Calculated properties

PET-MAD-S 1.6 (machine-learned potential) run on AsBaBrMg (P4/nmm, tetragonal) finished: C44 = 13.64 GPa, ν_VRH = 0.273, longitudinal acoustic velocity (polycrystalline average) = 3.547 km s⁻¹, isotropic aggregate VS = 1.983 km s⁻¹, ΘD (elastic) = 212.3 K
r2SCAN meta-GGA run on AuGaNiSr (R3m, rhombohedral) finished: atomic volume = 21.6 Å³ per atom
HSE06 hybrid DFT run on Mn3Nb2Sc (P4/mmm, tetragonal), at 8 GPa (remark: doubtful: the cells may be in different spin or electronic states, so their differences needn't come from the stated change) finished: atomic volume = 17.0 Å³ per atom
r2SCAN meta-GGA run on Ag2Au2Sn (Cm, monoclinic) finished: ρ = 13.03 g/cm3, mean nearest-neighbor separation = 2.871 angstrom, unit-cell edge length a = 9.249 angstrom, b lattice parameter = 4.296 angstrom, unit-cell edge length c = 6.498 angstrom, β (conventional cell) = 134.0 deg
DFT (PBEsol) run on CaPbSe2 (R-3m, rhombohedral) finished: atomic volume = 27.0 Å³ per atom
HSE06 hybrid DFT run on Cl5Fr2Na3 (C2/m, monoclinic) finished: E_f = -1.94 eV per atom
r2SCAN meta-GGA run on trimanganese silicide (Fm-3m, cubic), -1.2% uniaxial strain along [001] finished: magnetization M = 0.75 Bohr magnetons per atom
r2SCAN meta-GGA run on CsInSe2 (I-4m2, tetragonal) finished: theoretical minimum direct energy gap = 1.550 eV
DFT (PBEsol) run on C4CaS4 (I4_1/amd, tetragonal) finished: lowest q = 0 optical phonon frequency ν_opt (minus sign if imaginary) = -38.74 cm-1, direction-averaged optical dielectric constant = 6.037, n∞ (orientational average) = 2.457
BLYP run on Cd2GaLiO4 (I-42m, tetragonal), on the lattice of LiZn2GaO4 finished: theoretical VBM–CBM gap = 1.19 eV
DFT (PBEsol) run on ZrNi2Si2 (I4/mmm), -0.75% uniaxial strain along [001] finished: average DOS within approximately ±0.2 eV of the Fermi level = 0.572 states/eV per atom, unscreened plasma energy averaged over polarisation directions = 5.314 eV, basal-plane Drude plasma energy ħω_p = 4.651 eV, bare c-axis plasma frequency ωp,c = 6.438 eV, (ρλ)_avg over directions = 9.443 10⁻¹⁶ Ω m², basal-plane resistivity scaling figure of merit (ρ0λ) = 11.42 10⁻¹⁶ Ω m²
r2SCAN+SOC run on SrNiMnZn (R3m) finished: magnetization M = 1.06 Bohr magnetons per atom
HSE06 hybrid DFT run on CuAl2-type iron digermanide, +2.4% biaxial strain in the (110) plane finished: theoretical VBM–CBM gap = 0.00 eV [measured: unstrained FeGe2 (I4/mcm): band gap = 0 eV (metallic, no gap)]
SevenNet-0 (machine-learned potential) run on Co2Ti3W (P4/mmm, tetragonal) finished: atomic volume = 14.2 Å³ per atom
PET-MAD-S 1.6 (machine-learned potential) run on MoPdZr2 (P4/mmm, tetragonal), on the lattice of Ti2MoPd finished: lowest q = 0 optical phonon frequency ν_opt (minus sign if imaginary) = 139.7 cm-1
DFT (PBEsol) run on Pd2V3 (I4/mmm, tetragonal) finished: atomic volume = 13.6 Å³ per atom